First-principles data

compound; symmetry; theory; volume [Å³ per atom]; experiment
Sc2O2S; P-3m1; DFT-r2SCAN; 13.5; Sc2O2S (P63/mmc): volume = 13.43 Å³/atom (diffraction)
KFeNp2S4; Cmcm, orthorhombic; DFT-r2SCAN; 23.9; -
RbSrAlF6; Imma, orthorhombic; DFT-r2SCAN; 15.8; -
Cr4GeS8; F-43m, cubic; DFT-r2SCAN; 18.5; -
BaLaCuTe3; P21/m, monoclinic; r²SCAN+rVV10; 34.7; BaLaCuTe3 (Pnma): volume = 32.60 Å³/atom (diffraction)
Ba5Gd8Zn4O21; I4/m, tetragonal; DFT-r2SCAN; 14.7; volume = 14.70 Å³/atom (diffraction)
Rb3NaCu2P2; Pm; r²SCAN+rVV10; 26.7; -
CaB3O5(OH); Pna21, orthorhombic; DFT-r2SCAN; 9.3; -
AcCuSn; P63/mmc, hexagonal; DFT-r2SCAN; 27.4; -
RbNaCuBr4; P-1, triclinic; r²SCAN+U+rVV10; 30.6; -
C18H15N3O; P-1; r²SCAN+rVV10; 8.7; -
HoCr2Si2; I4/mmm, tetragonal; DFT-r2SCAN; 16.7; volume = 16.07 Å³/atom (diffraction)
SrHfS3; R3c, rhombohedral; DFT-r2SCAN; 23.9; -
PtIn6Ga2O8; Fm-3m; DFT-r2SCAN; 14.8; -
C34H32Cl4CuN6O2; P-1, triclinic; r²SCAN+rVV10; 10.2; -
GdHBrCl; P-6m2; r²SCAN+rVV10; 21.3; -
Ba3ZnGe2O8; P-3m1, trigonal; DFT-r2SCAN; 15.0; -
Hf3CoPd2Zn3; P-62m; DFT-r2SCAN; 16.3; -
SnRuSe; P21/c, monoclinic; DFT-r2SCAN; 20.3; -
Zr6PtBi2; P-62m, hexagonal; DFT-r2SCAN; 22.8; -
CrP5O15; Pc, monoclinic; r²SCAN+U+rVV10; 13.3; -
Li4Tb3BiSe8; R-3m, rhombohedral; DFT-r2SCAN; 23.6; -
Sr3Al2Ge4; C2/m, monoclinic; DFT-r2SCAN; 25.3; -
CeTb3N4; P2/c, monoclinic; DFT-r2SCAN; 15.2; -